Simulation summary

crystal & space group & system & theory & average volume per atom [Å^3/atom] & measured \\
\hline
MoWGe$_{2}$Si$_{2}$ & C2/m & - & PET-MAD-S 1.6 (machine-learned potential) & 14.1 & - \\
Cs$_{2}$MgPbS$_{4}$ & I-42m & - & DFT-PBEsol & 29.3 & - \\
BiSI & C2/m & - & HSE06+D3(BJ) & 29.0 & BiSI (Pnma): volume = 29.62 Å³/atom (diffraction) \\
Al5NP4 & I-4 & - & GFN1-xTB (tight binding) & 19.4 & - \\
BaSrTe2O6 & R-3 & - & DFT (r2SCAN) & 19.5 & - \\
WMoSiGe$_{3}$ & Amm2 & - & PET-OMAD-S (machine-learned potential) & 14.5 & - \\
VRuBi & F-43m & - & DFT (r2SCAN) & 19.3 & - \\
TaAgInSn & Pmmm & - & PET-OMAD-S (machine-learned potential) & 19.2 & - \\
K$_{2}$ThCl$_{4}$IBr & Cm & - & DFT (r2SCAN) & 35.9 & - \\
ScIn$_{2}$Te$_{2}$S$_{2}$ & Cm & - & DFT (r2SCAN) & 27.1 & - \\
HfRu$_{3}$B & Pm-3m & - & MS2 & 13.6 & - \\
Nb$_{5}$Mo$_{3}$ & P4/mmm & at 6 GPa & HSE12s & 16.3 & - \\
Ba3Ti2O7 & Fmm2 & -1.5% uniaxial strain along [010] & DFT-PBEsol & 14.0 & - \\
CaAg3Zn2 & Cmmm & - & PET-OMAD-S (machine-learned potential) & 18.5 & - \\
ScAl$_{2}$N$_{3}$ & Imm2 & - & DFT (r2SCAN) & 11.7 & - \\
Au$_{2}$AgCu & P4/mmm & - & PET-MAD-S 1.6 (machine-learned potential) & 16.1 & - \\
CdIn$_{4}$P$_{4}$S & R3m & - & DFT-PBEsol & 25.3 & - \\
Ti$_{6}$Nb$_{2}$VZn$_{3}$ & Cmmm & +1.2% biaxial strain in the (001) plane & r2SCAN+SOC & 16.2 & - \\
thortveitite (Sc$_{2}$Si$_{2}$O$_{7}$) & - & at 6 GPa & rigid-ion Morse (force field) & 11.3 & Sc2Si2O7 (C2/m) at ambient pressure: volume = 11.47 Å³/atom (diffraction) \\
HfSn$_{2}$S$_{6}$ & R-3 & at 0.5 GPa & HSE06+D3(BJ) & 21.6 & - \\
ScTiRuFe & F-43m & - & DFT-PBEsol & 14.2 & - \\
LaAuPd2 & R3m & - & DFT (r2SCAN) & 21.6 & - \\
spinel MgIn$_{2}$O$_{4}$ & Fd-3m & - & DFT-PBEsol & 12.8 & - \\
thortveitite-type In$_{2}$Si$_{2}$O$_{7}$ & - & - & DFT-PBEsol & 12.1 & volume = 11.89 Å³/atom (300 K, diffraction) \\
SnZrSi$_{2}$O$_{7}$ & C2 & - & MS-PBEl & 13.1 & - \\
PdAu$_{2}$Zn$_{2}$ & R-3m & - & hybrid DFT (HSE06) & 15.6 & - \\
BaZnGe & P63/mmc & - & HSEsol & 26.9 & volume = 27.68 Å³/atom (diffraction) \\
Bi$_{2}$O$_{2}$Se & I4/mmm & at 5 GPa & DFT (LDA) & 16.8 & Bi2O2Se (I4/mmm) at ambient pressure: volume = 18.49 Å³/atom (diffraction) \\
Ca$_{5}$MgSSe$_{5}$ & Cm & - & DFT (r2SCAN) & 24.7 & - \\
PtGeSi & F-43m & - & HSEsol & 16.5 & - \\
Ti$_{2}$SiC & P4/mmm & -1% uniaxial strain along [100] & DFT (r2SCAN) & 13.2 & - \\
RbAgSe & P6$_{3}$/mmc & - & GAM & 32.8 & - \\